First-principles data

Crystal & Symmetry & System & Functional & Remark & Result & lab value \\
\hline
Ca₂Cs₂PAs & No. 119 & - & HSE06 & - & energy relative to the P4mm ordering -0.603 meV per atom & - \\
Fe5Pt4Ni & Pmmm & - & HSE06 & - & mean density of states in a window of roughly ±0.2 eV centred on E_F 0.405 states/eV per atom; near-E_F spin polarization -53.36 %; highest spin moment of any atom 3.460 μ_B & - \\
C14H8S6 & P21/c & at 1 GPa & r2SCAN+D4 & - & average volume per atom 12.1 A^3/atom & C14H8S6 (P21/c) at ambient pressure: volume 13.42 Å³/atom (298 K, diffraction) \\
zirconium sulfide (Zr₂S) & No. 194 & at 10 GPa & r2SCAN & - & relative volume change -6.819 % & - \\
calcium manganese antimonide (CaMnSb₂) & No. 129 & +3% biaxial strain in the (001) plane & r2SCAN & - & highest spin moment of any atom 4.111 μ_B; energy difference ΔE with respect to the unstrained lattice 15.76 meV per atom; mean in-plane stress (negative in compression) 3.046 GPa & - \\
Au2HfSSe2 & C2/m & - & OFR2 & - & average volume per atom 22.5 A^3/atom & - \\
Au₅In₂Bi₂ intermetallic & No. 164 & - & r2SCAN & doubtful: it relaxed to a cell whose proportions differ from the given one's by over 8% & mean density of states in a window of roughly ±0.2 eV centred on E_F 0.380 states/eV per atom & - \\
silver aluminum selenide (AgAlSe₂) & No. 115 & +3% biaxial strain in the (001) plane & HSEsol & - & computed E_gap 1.54 eV & unstrained AgAlSe2 (I-42d): band gap 2.5 eV \\
magnesium lithium phosphide (MgLiP) & No. 129 & - & HSE12 & - & C33 122.0 GPa; C44 62.16 GPa; Poisson's ratio ν_H in the Hill approximation 0.184; longitudinal wave speed c_L in a polycrystal 7.713 km s⁻¹; shear sound speed (polycrystalline) 4.798 km s⁻¹; Debye temperature from elastic constants 628.3 K & - \\
Yb4SiSe3 & I4/mmm & - & PET-OMat-S (machine-learned potential) & - & average volume per atom 22.8 A^3/atom & - \\
neptunium fluoride (NpF₃) & No. 176 & - & HSE06 & - & net spin moment 1.00 Bohr magnetons per atom & - \\
GePbC & Ima2 & at 9 GPa & MS-PBEl & - & computed E_gap 0.00 eV & - \\
ordered Zn₀.₂₅Hg₀.₇₅P₂ & No. 12 & +0.75% biaxial strain in the (100) plane & rev-vdW-DF2 & doubtful: a label or description may not fit the structure that was computed & mean density of states in a window of roughly ±0.4 eV centred on E_F 0.183 states/eV per atom & - \\
CsNa2Bi & Fm-3m & on the lattice of CsNa2Sb & PBEsol+D3 & - & hole effective mass (harmonic mean over directions) 0.108 m₀; polycrystalline shear modulus in the Voigt-Reuss-Hill approximation 13.36 GPa; E_VRH 33.22 GPa; C11 44.05 GPa; C12 10.32 GPa & - \\
Cd₆S₅Te & No. 146 & - & GLLB-SC & - & hole effective mass (harmonic mean over directions) 0.399 m₀ & - \\
tantalum germanide (TaGe₂) & No. 62 & +1.5% uniaxial strain along [100], other dimensions held & HISS & - & computed E_gap 0.00 eV & unstrained TaGe2 (C40, P6222): band gap 0 eV (a metal, no gap) \\
yttrium platinum germanide (YPt₂Ge₂) & No. 139 & - & r2SCAN+rVV10 & - & average volume per atom 18.3 A^3/atom & - \\
BaLuLiTe3 & P21/m & - & WC & - & average electron effective mass 0.37 m₀ & - \\
AlGa₅P₄As₂ & No. 8 & - & TPSS & doubtful: it includes the strain energy of another functional's geometry & formation energy from the elements -0.42 eV/atom & - \\
Ru₃Ta₃GeSi₂ & No. 189 & - & SCAN+rVV10 & - & mean density of states in a window of roughly ±0.2 eV centred on E_F 0.580 states/eV per atom & - \\
InTi₄GeN₂ & No. 187 & - & r2SCAN & - & unit cell dimension a 3.055 Å; cell parameter along the c axis 13.43 Å; mass per unit volume 6.224 g/cm3; average distance from each atom to its closest neighbor 2.280 Å & - \\
Y₃Co₇Ru₂ intermetallic & No. 166 & - & r2SCAN+rVV10 & - & computed E_gap 0.00 eV & - \\
C & No. 12 & - & GFN1-xTB (tight binding) & - & average volume per atom 6.0 A^3/atom & C (Fd-3m): volume 5.67 Å³/atom (323 K, diffraction) \\
gold rhodium oxide (AuRhO₂) & No. 166 & +3.6% shear strain between [1-100] and [0001] & HSE06 & - & average distance from each atom to its closest neighbor 2.043 Å; shortest Au–neighbor distance in the first coordination shell 2.058 Å; longest center-to-vertex distance in the Au coordination polyhedron 2.058 Å & - \\